YNi2P2 (I4/mmm): theory against experiment

Lattice constant c. Calculations give 9.305 Å with DFT-PBEsol and 9.403 Å with DFT-PBE. Measurements give 9.332 Å (powder).

Lattice constant a. Calculations give 3.879 Å with DFT-PBE and 3.829 Å with DFT-PBEsol. Measurements give 3.859 Å (powder).